A sheet of MoReS3Se (Pm) (2 layers) was studied in rVV10, where its average DOS within approximately ±0.2 eV of the Fermi level equals 0.540 states/eV per atom.
Li4Cl3F (Pm-3m) was studied in DFT-LDA (remark: doubtful: the cell and its end members may not have kept one structure), where its excess enthalpy over a mechanical mixture of Fm-3m LiF and Fm-3m LiCl equals 131.1 meV/atom.
CIn$_{4}$N$_{15}$Sc$_{8}$Y$_{4}$ (Fmm2, no. 42) was studied in AM05 (remark: doubtful), where its maximum spin magnetic moment on a single atom equals 0.005 μB.
The (001) surface of rock-salt CaS (Fm-3m) (14.1 Å film) was studied in GGA-PBE, where its VBM depth below vacuum equals 4.87 eV.
Within PBE0@PBE, a sheet of BiSbS3 (R3m) (1 layer) is found to have a calculated band-gap energy of 2.04 eV.
When BiVO4 (Pbcn) is measured, the volume is 13.51 Å³/atom (diffraction). BiVO4 (P4/nbm) was studied in PET-OMAD-S (machine-learned potential), where its average volume per atom equals 12.5 A^3/atom.
As measured, Nb (Im-3m) has a mean surface energy of 2.1 J/m² (high temperature, near melting point). Within PET-OMat-S (machine-learned potential), a (111)-oriented surface of Nb (Im-3m, no. 229) (3.8 Å film) is found to have an E$_{surf}$ of 2.30 J/m2.
Within GGA-PBEsol, RuIrSi4 (P4/mmm) is found to have an average DOS within approximately ±0.4 eV of the Fermi level of 0.532 states/eV per atom.
Within GGA-PBE, a 2D form of Se$_{6}$TiZr$_{2}$ is found to have a conduction band minimum below the vacuum level of 5.26 eV.
A neutral missing Al atom (V$_\text{Al}$) in Al$_{8}$Cu$_{2}$RhTi (P422, no. 89) (24-atom cell, from the pure elements) was studied in MACE-MPA-0 (machine-learned potential), where its formation enthalpy equals 0.11 eV.
Within WC, Li (Im-3m, no. 229) is found to have an average DOS within approximately ±0.4 eV of the Fermi level of 0.485 states/eV per atom.
In incorporated on the Sn sublattice (In$_\text{Sn}$) in GeN$_{2}$Sn (Ima2, no. 46) (1 in 8) was studied in r2SCAN meta-GGA, where its cell length a equals 5.655 angstrom, its b lattice parameter equals 7.737 angstrom, its lattice constant c equals 5.076 angstrom, its average bond length at the dopant site (3 nearest neighbors) equals 2.308 angstrom and its atomic volume change ΔΩ/Ω$_{0}$ equals -0.424 %.